Calculated properties

Experiment gives NbNO (P21/c) a band gap of 2.1 eV (film). We ran LDA on beta-NbNO and found that its computed smallest direct gap is 1.676 eV. We ran revTPSS on Ga₂Al₃P₄As [R3m] and found that its computed smallest direct gap is 1.554 eV. When GaAl₅N₆ [P3m1] is calculated with HSE06, the computed smallest direct gap is 4.827 eV. We ran PBE0@PBE on Hf8O13 [R-3] and found that its computed smallest direct gap is 2.076 eV. We ran HSE06@PBE on HfZr₂GeO₈ [I-4] ((001)-plane biaxial strain: +1%) and found that its computed smallest direct gap is 6.228 eV. We ran HSE06 on Hf₂ZrTiO₈ [P2] (uniaxial strain ε = -0.8% along [001]) and found that its computed smallest direct gap is 4.495 eV. When PbHfO₂S [P4/mmm] (under an applied pressure of 7.5 GPa) is calculated with PBE, the computed smallest direct gap is 1.440 eV. We ran PBE0@PBE on GeSi₂O₆ [C222] ((100)-plane biaxial strain: +2.4%) and found that its computed smallest direct gap is 7.096 eV. When Mg₅ZnS₅Se [P2] is calculated with HSE06, the computed smallest direct gap is 4.107 eV. When unstrained HfO2 (phase not stated) is measured, the smallest direct gap is 5.9 eV. We ran TPSS on rutile hafnium(IV) oxide (+3.6% biaxial strain in (001), no Poisson relaxation) and found that its computed smallest direct gap is 3.853 eV. We ran PBE on YIn₄N₅ [Immm] (using the YSc₄N₅ cell parameters) and found that its computed smallest direct gap is 0.578 eV. When MgB2ZrO6 [R-3] (-2.25% biaxial strain in the (0001) plane, other dimensions held) is calculated with HSE06@PBE, the computed smallest direct gap is 6.697 eV.